Simulation summary

NbAuAl₂ [P4/mmm] by rMS-RPBEl -> mean atomic volume 16.1 Å^3/atom
MoTeSe [Cm] by TASK (remark: doubtful) -> effective mass of electrons 0.85 m0
half-Heusler ZrPdSn by SCAN0 -> theoretical energy band gap 1.48 eV
Sr₂CuGa₃ [Pmm2] by SCAN -> density of states within about 0.2 eV of the Fermi energy 0.629 states/eV per atom
MgCdSe2 [Cm] by PET-OMAD-S (machine-learned potential) -> polycrystalline shear wave velocity 1.662 km s⁻¹, Debye temperature from elastic constants 185.8 K
Ti₅WIn₂ [I4/mmm] by PBEsol -> theoretical energy band gap 0.00 eV
MnZn2CoSe4 [P-42m] by PBEsol (remark: doubtful) -> mean atomic volume 21.2 Å^3/atom
LiYRhAs [F4̄3m] by r²SCAN50 -> theoretical energy band gap 2.49 eV
BaNiSn₂Ge [I4mm], lattice parameters set to SrNiSn₂Ge values by HISS -> theoretical energy band gap 0.00 eV
Ga₃AlSbAs₃ [Pmm2] by r2SCAN (remark: without LO-TO splitting) -> highest phonon wavenumber at q = 0 (without LO–TO splitting) 368 cm-1
In₃GaTeSe₂S [Pm] by PBEsol (remark: doubtful: it relaxed to a cell whose proportions differ from the given one's by over 8%) -> effective mass of electrons 0.29 m0
YCuOTe [P4/nmm], at 5 GPa by r2SCAN -> mean atomic volume 17.6 Å^3/atom
scheelite-type ScVO4 [I41/a] by r²SCAN+rVV10 -> mean atomic volume 10.3 Å^3/atom; vs observed: ScVO4 (I41/amd): volume 11.79 Å³/atom (296 K, diffraction)
HfTiInAl [P4mm] by HSE06 -> Debye temperature from elastic constants 362.9 K
La₂Al₂Se [C2/m] by r2SCAN -> theoretical energy band gap 0.00 eV
CuSi₂P₃ [Imm2], at 6 GPa by r2SCAN (remark: without LO-TO splitting) -> highest phonon wavenumber at q = 0 (without LO–TO splitting) 561 cm-1
La2Ir2Ni [Immm], +1.5% biaxial strain in the (001) plane by PBEsol -> mean atomic volume 20.7 Å^3/atom
Rh2CuGe [Fm-3m] by PET-OMAD-S (machine-learned potential) -> polycrystalline P-wave velocity 5.208 km s⁻¹, polycrystalline shear wave velocity 2.493 km s⁻¹, Debye temperature from elastic constants 356.2 K
CsNaZrF6 [P312] by SCAN0 -> theoretical minimum direct band gap 10.19 eV
LaCuIn₃ [Fmm2] by PET-MAD-S 1.6 (machine-learned potential) -> mean atomic volume 23.5 Å^3/atom
CaZnSi2 [R-3m] by r²SCAN+D3(BJ)+SOC -> mean atomic volume 19.2 Å^3/atom
WTaNbMo3 [Cmm2] by PBEsol -> E_form -0.07 eV/atom
MgS₂ [Pa3̄] by r2SCAN (remark: without LO-TO splitting) -> highest phonon wavenumber at q = 0 (without LO–TO splitting) 501 cm-1
MgCdZn₂S₄ [P4̄2m], (001)-plane biaxial strain: +2% by HSE06 -> lowest zone-center optical phonon frequency (negative if imaginary) 74.36 cm-1